First-principles data

When MoCl5 on hydroxylated wz-ZnO(10-10) (3.0 terminal OH, 3.0 bridging OH, 3.0 H2O per nm²) (coverage 0.75 per nm², reacted: split into MoOCl4 (with O from the surface, unbound) and Cl (on Zn), 1 Mo-Cl bond opened) is calculated with rev-vdW-DF2//r²SCAN+rVV10 (remark: not checked against measurements; other products may be lower), the reactive chemisorption energy, gas-phase reference (negative = exothermic) is -2.75 eV.

We ran LAK ΔSCF on r²SCAN geometries on an In atom (with a share of the trapped electrons; neighbours O at 2.18, 2.18, 2.25, 2.38 and 2.52 Å; nearest metal Zn at 3.23 Å; 5.09 Å from the defect) at interstitial H (charge -1; as a hydroxyl; nearest metals Ga at 2.5 Å, In at 2.8 Å, Zn at 2.8 Å, Zn at 3.2 Å and Ga at 3.3 Å) in a-In–Ga–Zn–O with cation ratio In:Ga:Zn = 3:1:2 (remark: not checked against measurements; a learned potential made the glass; it may ionize in a larger cell; metals trap two of the electrons, and in HSE06 such forms are almost never as stable as charge +1; without the cell's charged background, about 0.2 eV higher per unit of positive charge) and found that its In 3d core-level binding energy shift relative to the In average in the defect-free film is -0.61 eV.

We ran r²SCAN+rVV10 on the reaction Mg-O-H* + Hf(NMe2)4 → Mg-O-Hf(NMe2)3* + HNMe2 (next cycle's ligand exchange; following O-H* + MgCp2 → O-Mg(C5H5)* + CpH and then O-Mg(C5H5)* + H2O → O-Mg(OH)* + CpH; the grafted Mg is bonded to two O and one OH of the surface) on α-cristobalite SiO2(101) with 4.9 single silanols per nm² (1.63 nm² cell) (remark: the reference surface relaxed to a lower form) and found that its change in the transition-state energy on including ZPE, versus separated reactants is -0.14 eV and its ΔZPE of reaction (separated reactants → separated products) is -0.04 eV.

When the gas-phase dissociative electron attachment e⁻ + tBuI → CH3CICH3⁻ + CH3 (parent molecule: tert-butyl iodide) is calculated with CCSD(T)//ωB97X-D3(BJ) (remark: not checked against measurements), the thermochemical threshold E_th(0 K) is 2.81 eV.

When an O atom (bonded to 2 In, 1 Ga and 1 Zn; 2.98 Å from the defect) at an O vacancy (charge +2; the missing O was bonded to 3 In and 1 Zn; nearest metals Zn at 2.1 Å, In at 2.2 Å, In at 2.8 Å, In at 2.9 Å and Ga at 3.1 Å) in a-In–Ga–Zn–O with cation ratio In:Ga:Zn = 2:1:1 is calculated with HSE06 on r²SCAN geometries (remark: such values missed their lab check; a learned potential made the glass; includes a lasting rearrangement of the glass), the nuclear quadrupole coupling constant C_Q of ¹⁷O is 2.13 MHz.

We ran PW6B95-D3(BJ)//ωB97X-D3(BJ) on vapor-phase H2O addition to MoOF4 producing Mo(OH)2F4 (remark: not checked against measurements) and found that its enthalpy of reaction at 298 K is 37.7 kJ mol⁻¹.

We ran RPBE//rev-vdW-DF2 on HCl* → Cl* + H* on C-precovered Mo(110) (5.3 C/nm²) (periodic surface cell of 1.12 square nanometres) (remark: not checked against measurements; an adsorbed state may be short-lived; the surface itself rearranges; the layer rearranges into a lower form than its reference; the layer has a lower arrangement that the search missed) and found that its surface reaction energy ΔE, each adsorbate in its own cell is -2.50 eV.

When a substrate-free layer, 0.59 nm thick, parallel to the (001) plane of niobium arsenide (NbAs) (I41md, No. 109) (4 atomic planes, different top and bottom terminations (top: Nb), ordered array of 8.3 Cl adatoms per nm² on the upper surface, at 300 K, current flow in the better-conducting in-plane ⟨100⟩ direction) is calculated with r2SCAN (remark: not checked against measurements), the ballistic Landauer conductance per unit width at μ − E_F = -0.2 eV is 6.11 G₀/nm, the ballistic Landauer conductance per unit width at μ − E_F = -0.1 eV is 5.82 G₀/nm, the ballistic Landauer conductance per unit width at μ − E_F = +0.1 eV is 5.48 G₀/nm and the ballistic Landauer conductance per unit width at μ − E_F = +0.2 eV is 4.42 G₀/nm.

When wurtzite Al0.67Sc0.33N with Be on 8.33% of the cation sites and O on 8.33% of the anion sites (stress-free, one quasi-random Al28Sc16Be4N44O4 cell, single domain) is calculated with PBEsol (remark: the same calculation in r2SCAN+rVV10 missed its lab check; uncertain, as one strain is very soft), the piezoelectric charge coefficient (d31) is -9.8 pm/V and the piezoelectric charge coefficient (d15) is -1.8 pm/V.

When a Zn atom (bonded to 4 O; 3.32 Å from the defect) at an O vacancy holding one H (charge -1; as H on metal; the missing O was bonded to 1 In, 1 Ga and 2 Zn; nearest metals Zn at 1.9 Å, Ga at 1.9 Å, In at 2.3 Å, Zn at 2.4 Å and Ga at 3.5 Å) in low-density a-InGaZnO4 model with ρ = 5.53 g·cm⁻³ is calculated with HSE06 on r²SCAN geometries (remark: such values missed their lab check; a learned potential made the glass; it may ionize in a larger cell; metals trap two of the electrons, and in HSE06 such forms are almost never as stable as charge +1; the sign means little, as η is near 1), the C_Q(⁶⁷Zn) is 29.7 MHz.

When atomic H adsorbed on amorphous HfO2 with 6.7 F per nm² (coverage 0.84 per nm²) is calculated with r²SCAN+rVV10 (remark: not checked against measurements; one small patch, and a learned potential made the glass; the surface is metastable, as it has a lower form), the adsorption energy (negative if bound) is -0.85 eV and the energy of adsorption from half an isolated H2 molecule is 1.48 eV.

When the hydrogen interstitial (H_i) in the vicinity of the interface between HfO2/SiO2 and Si0.75Ge0.25(001) coherently strained to silicon (within Si0.75Ge0.25 at 0.4 Å from interface 4, formed by its lower (001) surface and SiO2, with bonds to 2 Si and 1 Si in charge states +1 and -1, respectively) is calculated with TASK (remark: one site in one model; a metastable level in HSE06; the same calculation in HSE06 missed its lab check), the E(+1/0) − E_V, with E_V of Si0.75Ge0.25 is 0.52 eV.

When the Cd–Re pair (neutral atoms, isolated) (zero of energy at infinitely separated atoms, lowest electronic state obtained) is calculated with scalar-relativistic LDA (remark: not checked against measurements; lacks spin-orbit coupling, which matters here), the interatomic potential energy U(r) at r = 1.8 Å is 8.899 eV, the interatomic potential energy U(r) at r = 2 Å is 3.642 eV, the interatomic potential energy U(r) at r = 2.2 Å is 1.232 eV, the interatomic potential energy U(r) at r = 2.4 Å is 0.092 eV, the interatomic potential energy U(r) at r = 2.6 Å is -0.345 eV and the interatomic potential energy U(r) at r = 2.8 Å is -0.470 eV.

We ran ωB97M-V//ωB97X-D3(BJ) on the gas-phase dissociation TeH(tBu) → TeH + tBu (remark: not checked against measurements) and found that its bond strength (BDE, 0 K) is 1.95 eV.

When the AbA BcB CaC AbA BcB CaC AbA polytype of 7-layer MoSe2 (site order: bottom to top, uppercase = anion) is calculated with r²SCAN+rVV10, the vdW gap d_vdW between layers 1 and 2 from the bottom (atomic plane to atomic plane) is 3.253 angstrom, the vdW gap d_vdW between layers 2 and 3 from the bottom (atomic plane to atomic plane) is 3.243 angstrom, the vdW gap d_vdW between layers 3 and 4 from the bottom (atomic plane to atomic plane) is 3.239 angstrom, the vdW gap d_vdW between layers 4 and 5 from the bottom (atomic plane to atomic plane) is 3.239 angstrom, the vdW gap d_vdW between layers 5 and 6 from the bottom (atomic plane to atomic plane) is 3.242 angstrom and the vdW gap d_vdW between layers 6 and 7 from the bottom (atomic plane to atomic plane) is 3.252 angstrom.

When tricarbonyl(cycloheptatriene)molybdenum adsorbed on bare (001) face of TiSi2 in the C54 structure (Strukturbericht notation) (1.57 nm² supercell, gas pressure 10 Pa) is calculated with transition-state theory on r²SCAN+rVV10 (remark: not checked against measurements; a lower, reacted state exists; includes a rearrangement of the surface; the adsorbed molecule has a nearly broken bond; the slab has a lower form), the log10(equilibrium coverage) of the molecularly adsorbed species at 250 °C, as a fraction of sites and with reactions neglected is 0.0.

When hexagonal Ta2N (P-31m, No. 162) is calculated with optB88-vdW//rev-vdW-DF2 (remark: not checked against measurements), the ΔE_f is -1.00 eV/atom. Experimentally, it has a formation enthalpy of -270.7 kJ/mol (298.15 K, combustion bomb calorimetry).

When C2 dissociation (C2* → 2 C*) over Pt(111) is calculated with RPBE//rev-vdW-DF2 (remark: not checked against measurements), the surface reaction energy ΔE, each adsorbate in its own cell is -1.15 eV.

We ran r²SCAN+rVV10 on Pca2₁ Hf0.5Zr0.5O2 with 6.25% Ce on the cation sites ((001) film, -1% biaxial strain, one Hf15Zr15Ce2O64 SQS, lowest-barrier unconstrained switching path found, 32 f.u.) (remark: not checked against measurements) and found that its energy barrier to polarisation reversal, ΔE_b is 37.1 meV per formula unit.

We ran transition-state theory on optB88-vdW//r²SCAN+rVV10 on the reaction MoCl5 → MoCl4* + Cl* at a full inhibitor layer of dichlorodimethylsilane (bound by SiMe2Cl2 → SiC2H6* + 2 Cl*; 2.0 per nm²) on pristine W(110) (1.48 nm² supercell, gas pressure 10 Pa) (remark: not checked against measurements; an unconfirmed saddle; the inhibitors move aside, over an unknown barrier; with estimated vibrations) and found that its log10(k_rev/s⁻¹) at 400 °C is 8.2 and its log10 of the reaction probability at 400 °C is 0.0.

When a 4-layer-thick WS2 sheet with an AbA-BcB-CaC-AbA stacking arrangement (anions in capital letters, lowest plane first, electric field D/ε0 applied along the stacking axis, positive bottom to top, atoms not allowed to move) is calculated with rev-vdW-DF2 (remark: not checked against measurements), the calculated E_CBM − E_VBM at 2 V/nm is 0.779 eV.

When Ir(111) with Pb in a quarter of its top layer is calculated with PBEsol (remark: the added element's arrangement is assumed), the work function φ is 4.30 eV.

We ran RPBE//rev-vdW-DF2 on the reaction Ru(CH2CHCHCH2)* + O* → Ru(CH2CHCHCH)* + OH* on the Ru(10-15) surface (remark: this method puts whole depositions too far uphill) and found that its surface reaction energy ΔE, each adsorbate in its own cell is 0.11 eV.

We ran ωB97X-D3(BJ) on the ligand-exchange pathway from TaF5 + SiH2I2 to TaF4I + SiH2FI in the gas phase and found that its Ta–I internuclear separation for the new bond in the first-listed product is 2.60 angstrom, its Mayer's bond order for the new tantalum-iodine bond in the first-listed product is 1.23, its Hirshfeld partial charge on the Ta atom of the first product is 0.86 e, its length of the newly formed Si–F bond in the second product is 1.60 angstrom, its Mayer bond index for the Si-F bond formed in the second product is 1.11 and its partial atomic charge of silicon in the second product (Hirshfeld method) is 0.39 e.

When a boron interstitial defect (B_i) in A-La2O3 (Δμ_i = 0 for all elements, relative to the elemental phases) is calculated with HSE06 (remark: a lower state may be missing; not checked against measurements), the defect formation enthalpy with the Fermi energy at midgap is -0.81 eV, the lowest-formation-energy charge state at midgap is 3 e, the formation energy at the VBM for charge state +3 is -8.72 eV, the formation energy at the VBM for charge state -1 is 7.60 eV and the formation energy at the VBM for charge state -3 is 16.25 eV.

We ran LAK with a full core hole on r²SCAN geometries on an O atom (neighbours Ga at 1.82 Å (which has 4 O), In at 2.19 Å (6 O), In at 2.31 Å (6 O), In at 2.41 Å (6 O)) in indium gallium oxide (amorphous, 3 In per 1 Ga) (melt-quench model no. 3, without defects, 1 eV smearing, energy calibration from the experimental ZnO peak position) (remark: not checked against measurements; a learned potential made the glass) and found that its O K-edge absorption intensity at the top of peak 1 of 4 (as a cross section) is 1.37 Mb, its O K-edge XAS peak cross-section (peak 2 of 4) is 0.84 Mb, its O K-edge XAS peak height (absolute cross section, 3rd of 4 peaks) is 0.60 Mb and its maximum cross-section of the 4th of 4 peaks in the O K-edge absorption spectrum is 0.43 Mb.

When one F atom replacing one O atom in amorphous In-Ga-Zn oxide (In:Ga:Zn atomic ratio 2:3:1) (original O-site coordination: 1 Ga + 2 In at 1.87, 2.12 and 2.14 Å, respectively) is calculated with HSE06 (remark: a learned potential made the glass; not checked against measurements; one site in one model; includes a lasting rearrangement of the glass), the (+1/-1) level's depth below the conduction band minimum is -0.26 eV.

When the third intermediate in the aqueous cleavage of the Si-N bond of Si(NH2)2F-NHSiH3 (a cluster model of silicon nitride) by H3PO4 (3 further explicit waters, etchant at 1 mol/L, associative path; at this point: adduct) is calculated with ωB97M-V/SMD//B3LYP-D4, the WBI of the Si–N bond to the leaving group is 0.69, the IAO-derived charge of the silicon center is 1.81 e and the charge of the departing N atom in the intrinsic atomic orbital basis is -1.20 e.

When a single O atom inserted into amorphous TiSi (in one cell, at the highest saddle of the easiest endless path, with nearby atoms Si 1.69, Ti 2.00, Ti 2.06 Å away) is calculated with r2SCAN (remark: a learned potential made the glass), the O Bader charge is -1.52 e, the approximate partial volume of O is 10.0 Å3 and the largest shift in a host atom's position (one silicon atom) is 0.76 angstrom.

When Co(PF3)2 adspecies on the Si termination of CoSi2(111) is calculated with rev-vdW-DF2 (remark: this method missed its lab check), the formation energy relative to Co(s), HF(g), PH3(g) and H2(g) is -5.32 eV.

We ran transition-state theory on ωB97M-V//r²SCAN+rVV10 on the reaction N-H* + Hf(OtBu)4 → N-Hf(OtBu)3* + tBuOH (Hf(OtBu)4 = tetrakis(tert-butoxo)hafnium) at a full inhibitor layer of acetylacetone (enol) (bound by Hacac + NH2* → C5H7O2* + NH3; 3.4 per nm²), less one molecule per cell, on a-Si3N4 with 4.3 NH2/nm² and 4.3 NH/nm² (1.16 nm² supercell, gas pressure 10 Pa) (remark: not checked against measurements; a higher saddle may lie on the way; its edge-sharing tetrahedra may be unusually reactive; one patch of a glass that a learned potential made; the slab has a lower form; with estimated vibrations) and found that its log10(k_rev/s⁻¹) at 250 °C is 10.5 and its log10 of the reaction probability at 250 °C is -32.9.

When iridium incorporated on the aluminum sublattice (Ir_Al) in corundum (Al2O3) (neutral defects, 1 × 10²⁰ cm⁻³, directionally averaged) is calculated with HSE06 (partly with r²SCAN force constants) + T-matrix and Boltzmann transport (remark: the same calculation in r2SCAN missed its lab check), the phonon thermal conductivity at 300 K with the defect's mass mismatch but unchanged force constants is 26.5 W/mK and the lattice thermal conductivity κ_L at 300 K including only the force-constant perturbation of the defect is 34.2 W/mK.